* Ba3SrNi2Bi2O12 (P-4m2): DFT (PBEsol) enthalpy of formation -1.77 eV per atom
* MnRhNiGa (F-43m, #216): MACE-MPA-0 (machine-learned potential) (remark: doubtful: the cell is unstable against strain in DFT) bulk modulus 170 GPa
* V3B2 (P4/mbm): PBEsol+DMFT largest paramagnetic-state d-shell local moment at long times 0.131 μ_B, instantaneous d-shell moment (maximum over sites) 1.806 μ_B
* CaTlI3 (P21/m, #11), nanosheet, 3 monolayers: rVV10 calculated lowest direct band-gap energy E_dir 2.967 eV
* HfTi2C2 (R-3m, #166): DFT (PBEsol) bulk modulus 159 GPa
* manganese metagermanate (C2/c, #15), (001) facet, 5.2 Å thin film: r2SCAN meta-GGA (remark: not the ground state; doubtful: two programs disagree under PBEsol) largest on-site spin moment 4.129 μ_B
* TiW3N4 (Imm2, #44): HSE06 hybrid DFT DOS within ~0.4 eV of EF 0.328 states/eV per atom
* RhPt3In (Cmcm, #63), (001) facet, 5.9 Å thin film: r2SCAN meta-GGA surface energy γ 1.85 J/m²
* SrAu2Cu (R-3m, #166), (10-10) facet, 5.1 Å thin film: DFT (PBEsol) (remark: doubtful) DOS within ~0.2 eV of EF 0.399 states/eV per atom
* Mg2Ni3As (P63/mmc, #194), In-for-Mg substitution (InMg), sublattice concentration 1/12: HSE06 hybrid DFT substitutional energy 0.29 eV
* ilmenite nickel(II) titanate, Mo-for-Ni substitution (MoNi), sublattice concentration 1/8: HSE06 hybrid DFT (remark: not the ground state) calculated gap between the highest occupied and lowest unoccupied levels 0.000 eV, cell spin magnetic moment 16 μ_B
* Ca2CdAsBi (Cmc21, #36), (100) facet, 4.5 Å thin film: r2SCAN meta-GGA calculated lowest direct band-gap energy E_dir 0.448 eV
* Pd13Al9 (P-3m1, #164), In-for-Al substitution (InAl) (site 1 of 3), sublattice concentration 1/18: DFT (PBEsol) DOS within ~0.4 eV of EF 0.315 states/eV per atom
* CoNi3Si4 (Pmc21, #26): BLYP calculated Eg 0.00 eV
* Cs2K4IBr5 (Cmmm, #65): HSE06 hybrid DFT mean atomic volume 44.1 Å³/atom
* Mn3Al3SiGe2 (Fmm2, #42): r2SCAN meta-GGA mean interatomic distance between germanium and its 14 nearest neighbouring atoms 2.710 Å
* ZrCu3 (P63/mmc, #194), (0001) facet, 10.4 Å thin film: r2SCAN meta-GGA DOS within ~0.2 eV of EF 0.727 states/eV per atom
* Hf2CrMn3 (R-3m): PBEsol+DMFT largest paramagnetic-state d-shell local moment at long times 0.665 μ_B, instantaneous d-shell moment (maximum over sites) 2.126 μ_B
* RhPtGe2 (Pmn21, #31): DFT (PBEsol) bulk modulus 177 GPa
* Ti2TaBi (P4/mmm, #123), (110) facet, 9.8 Å thin film: DFT (PBEsol) surface energy γ 1.40 J/m²
* MgY2 (Cmcm, #63), (001) facet, 13.5 Å thin film: r2SCAN+D3(BJ)-ATM surface energy γ 1.14 J/m²
* BaSnO3 (R-3), (11-20) surface, 8.5 Å film: HSE12 (remark: doubtful: it includes the strain energy of another functional's geometry) surface energy γ 0.72 J/m²
* 3R-niobium diselenide (R3m, #160), S-for-Se substitution (SSe) (site 1 of 2), sublattice concentration 1/32: DFT-LDA (remark: doubtful: it includes the strain energy of another functional's geometry) substitutional energy -0.49 eV
* Rb2CdO2 (Pbcn, #60), (001) facet, 12.6 Å thin film: DFT (PBEsol) surface energy γ 0.37 J/m²
* ordered Cs0.2K0.8H (C2/m, #12): DFT (PBEsol) (remark: without LO-TO splitting) highest phonon wavenumber at q = 0 (without LO–TO splitting) 752 cm^-1
* Hf3Ti4N7 (R-3m, #166), Pb-for-Hf substitution (PbHf) (site 2 of 2), 16.7% Pb doping: r2SCAN meta-GGA change in average atomic volume 6.059 %
* Sr2Zn3SnGe4 (P-4m2, #115), neutral antisite Zn on the Ge sublattice (ZnGe) (site 1 of 3), relative to the pure elements, supercell of 30 atoms: DFT-LDA (remark: doubtful: it includes the strain energy of another functional's geometry) defect formation enthalpy ΔHf 0.45 eV
* barium trisulfide (Aea2, #41): B3PW91 calculated largest spacing between adjacent energy levels near the Fermi level 2.617 eV, calculated gap between the highest occupied and lowest unoccupied levels 2.617 eV [expt.: BaS3 (P-421m): band gap = 2.51 eV (nanostructure, diffuse reflectance)]
* ordered Ga0.7Al0.3 (P-1, #2), Sn-for-Ga substitution (SnGa) (site 4 of 4), sublattice concentration 1/28: SevenNet-0 (machine-learned potential) substitutional energy 0.24 eV
* NiAuSn6 (R-3, #148): r2SCAN meta-GGA enthalpy of formation 0.02 eV per atom
* ordered InTe0.5S0.5 (Ima2, #46): r2SCAN-L mean atomic volume 29.9 Å³/atom
* SrLaGe4 (I-4m2, #119): PET-OMAD-S (machine-learned potential) mean atomic volume 23.9 Å³/atom